Formula	Space group	Case	lab value	Method	Remark	Result
B4 magnesia	-	-1% biaxial strain parallel to (10-10)	unstrained MgO (phase not stated): electronic permittivity 2.95 (optical frequencies)	PBE	-	frequency of the lowest Γ-point optical mode (negative values denote imaginary frequencies) 187.3 1/cm; ε<sub>∞</sub> (isotropic average) 2.976
InAlN2	R3m	-	-	PBEsol	-	V/N 12.9 Å³/atom
SnGe<sub>2</sub>Se<sub>3</sub>	Cm	+1.6% biaxial strain parallel to (001)	-	MS2	-	theoretical min. direct gap 0.433 eV
PtNbS<sub>2</sub>Se<sub>2</sub>	P2/m	-	-	PET-OMat-S (machine-learned potential)	doubtful: it includes the strain energy of another functional's geometry	formation energy from the elements -0.49 eV atom⁻¹
rutile titania	-	+1.2% biaxial strain parallel to (100)	unstrained TiO2 (P42/mnm): volume 10.41 Å³/atom (diffraction)	PBEsol	-	V/N 10.4 Å³/atom
B2 rubidium iodide	-	under an applied pressure of 1 GPa	RbI (Fm-3m): highest zone-centre phonon 76 cm⁻¹ (film, far-infrared transmission)	PBE	without LO-TO splitting	highest optical phonon frequency at Γ 65 1/cm
SiO2	Cc	-2.4% uniaxial strain along [010]	SiO2 (Cc): a = 18.49, b = 4.991 Å (single crystal, single-crystal X-ray diffraction, on the paper's own axes); unstrained SiO2 (low tridymite (monoclinic), Cc): density 2.27 g/cm³ (293 K)	r2SCAN	-	unit cell dimension a 5.091 Å; cell parameter along the b axis 8.402 Å; lattice parameter c 8.210 Å; volumetric mass density 2.276 g cm⁻³; mean NN distance 1.607 Å; minimum first-shell distance around Si 1.602 Å
boron nitride	P-6m2	-	BN (F-43m): volume 5.91 Å³/atom (diffraction)	rev-vdW-DF2	-	V/N 8.9 Å³/atom